Simulation summary

- Ca2Pt3AlGe4 in No. 115, neutral H interstitial (H_i), 30-atom cell, from the pure elements: MS1 (remark: doubtful: it includes the strain energy of another functional's geometry) energy of formation 0.5 eV
- SnO2 in No. 141: PBEsol electron effective mass m* 0.25 mₑ [measured: SnO2 (P42/mnm): electron mass 0.3 m_e (density-of-states)]
- EuRhSi3 in No. 107: PBEsol+SOC computed VBM–CBM gap 0.0 eV
- ordered Hg0.2Zn0.8S0.6Se0.4 in No. 44, (100) face, 5.9 Å film: r²SCAN electron affinity (EA) 4.0 eV
- Fe2P2O7 in C2/m: r²SCAN average volume per atom 11 Å³ per atom [measured: Fe2P2O7 (P21/c): volume 10.37 Å³/atom (296 K, diffraction)]
- Ti5Se4 in No. 87, (101) face, 6.5 Å film: r2SCAN+D3(BJ)-ATM workfunction 3.5 eV
- AgAuCuSn, (010) film, about 9 Å thick (on the ordered crystal's own axes): PBEsol electronic density of states near the Fermi level (within about 0.2 eV) 0.320 states/eV per atom
- RuRhTe4 in No. 14: HSE06 electronic density of states near the Fermi level (within about 0.4 eV) 0.455 states/eV per atom
- ordered Hf0.25Zr0.5Ti0.25Te2 in No. 10: vdW-DF-C09 (remark: doubtful: it includes the strain energy of another functional's geometry) formation energy per atom -0.8 eV per atom
- YAl2In3Te6 in No. 12: LDA average volume per atom 29 Å³ per atom
- LaZn2As2 in No. 164, (10-11) face, 9.7 Å film: r²SCAN computed VBM–CBM gap 0.0 eV
- Mg3N2 in No. 206, Mn substitutional on Mg (MnMg), 1 in 24: MS-PBEl net spin magnetic moment per cell 5 μB, maximum spin magnetic moment on a single atom 4.192 μB